Calculated properties

Task: estimate the r²SCAN result for Ta3W6Nb2Mo intermetallic (Immm).
Answer: N(E) within ~0.4 eV of EF 0.597 states/eV per atom, frequency of the highest optical mode at Γ in the computed cell 259.6 cm^-1 and energy relative to the composition-weighted average of TaW2Mo and TaW2Nb in their Immm forms -5.704 meV per atom

Q: What does LDA give for Ga2AsPS6Se2 (P1) (remark: doubtful: it includes the strain energy of another functional's geometry)?
A: The energy relative to the composition-weighted average of GaAsS3Se and GaPS3Se in their P1 forms is 0.972 meV per atom.

Task: estimate the r²SCAN50+SOC result for CaSnO3 (Imma).
Answer: computed energy band gap 7.4 eV
In the lab, CaSnO3 (Pnma) shows a band gap of 4.4 eV (powder, diffuse reflectance).

Q: What does N12 give for ordered GaP0.75As0.25 (P3m1)?
A: The cell volume per atom is 20 A^3/atom.

Task: estimate the HSE06 result for CsRbAuF6 (cesium rubidium gold fluoride) (Cm) ((010) plane strained biaxially by +1%).
Answer: cell volume per atom 19 A^3/atom

Task: estimate the GGA-PBEsol result for scheelite-type HfSiO4 (I41/a).
Answer: lowest optical phonon frequency at Γ (imaginary shown as negative) 151.4 cm^-1, average ε∞ 4.333, orientationally averaged refractive index in the long-wavelength limit 2.082 and extraordinary minus ordinary refractive index -0.017
In experiments on HfSiO4 (phase not stated), the electronic permittivity is 3.8.

Q: What does GGA-PBEsol give for AgNi7 (P4/mmm)?
A: The aggregate shear-wave velocity VS is 3.004 km s⁻¹ and the elastic Debye temperature θD is 447.4 K.

Task: estimate the r²SCAN+D3(BJ) result for As2SSe2 (R-3m) ((0001) plane strained biaxially by -1.5%).
Answer: lattice strain perpendicular to the (0001) planes 1.278 %

Task: estimate the HSE06 result for CaAg2Se4 (calcium silver selenide) (I41/a) (remark: doubtful: the average over energy may be far from the value at the Fermi level itself, and can even change the other way).
Answer: N(E) within ~0.4 eV of EF 0.156 states/eV per atom

Q: What does r²SCAN give for B7P2As3Sb2 (R3m) ((11-20) plane strained biaxially by +2.4%)?
A: The cell volume per atom is 15 A^3/atom.

Task: estimate the GGA-PBEsol result for ordered Cd0.6Zn0.4S (I-4m2).
Answer: computed minimum direct band gap 1.280 eV

Task: estimate the HSE06 result for FeIr3 intermetallic (P63/mmc) (remark: not the ground state).
Answer: total magnetic moment per atom 1.0 μ_B/atom

Task: estimate the PET-OMat-S+D3(BJ) (machine-learned potential) result for wurtzite BP (under uniaxial strain of +3% in the [11-20] direction).
Answer: cell volume per atom 12 A^3/atom
As measured, unstrained BP (F-43m) has a volume of 11.68 Å³/atom (diffraction).

Task: estimate the PET-MAD-S 1.6+D3(BJ) (machine-learned potential) result for CuAu-ordered CuAlSe2 (P-4m2) (-0.8% uniaxial strain along [110]).
Answer: lowest optical phonon frequency at Γ (imaginary shown as negative) 71.55 cm^-1

Task: estimate the GGA-PBEsol result for CaSi3Ge (Fmm2).
Answer: compression modulus 73 GPa

Q: What does GGA-PBEsol give for ScTa3Ag4 intermetallic (I4mm) (remark: without LO-TO splitting)?
A: The maximum zone-center phonon frequency (no LO-TO splitting) is 246 cm^-1.

Q: What does GGA-PBEsol give for ZrIr2Ga intermetallic (P4/mmm) (remark: without LO-TO splitting)?
A: The maximum zone-center phonon frequency (no LO-TO splitting) is 224 cm^-1.

Q: What does DD-r²SCANH give for N2S3O (Cc) (external pressure of 4 GPa)?
A: The computed energy band gap is 3.5 eV.

Task: estimate the r²SCAN result for ordered InTe0.5S0.5 (Pmn21) (remark: doubtful: it includes the strain energy of another functional's geometry).
Answer: formation energy -0.5 eV per atom

Task: estimate the GAM result for Sr4BiTe2Br (I4/mmm) (remark: doubtful).
Answer: static dielectric constant 16

Task: estimate the rVV10 result for Mg3Zr2 (R-3m) (+3% biaxial strain in the (0001) plane, other dimensions held).
Answer: N(E) within ~0.2 eV of EF 0.706 states/eV per atom, strain energy per atom 16.18 meV per atom and direction-averaged in-plane stress σip (positive for tension) 3.583 GPa

Task: estimate the r²SCAN result for CoSnSb (cobalt tin antimonide) (F-43m).
Answer: cell volume per atom 20 A^3/atom

Task: estimate the r²SCAN result for LaAl intermetallic (Pm-3m).
Answer: N(E) within ~0.2 eV of EF 0.297 states/eV per atom, average vF 5.380 10⁵ m/s, arithmetic mean of the Voigt and Reuss shear moduli 32.05 GPa, polycrystalline Young's modulus (Hill) 79.77 GPa, second-order elastic constant C11 72.07 GPa and second-order elastic constant C12 41.96 GPa

Task: estimate the HSE06 result for ordered Hf1.5Zr0.5MoN3 (P-6m2).
Answer: N(E) within ~0.4 eV of EF 0.393 states/eV per atom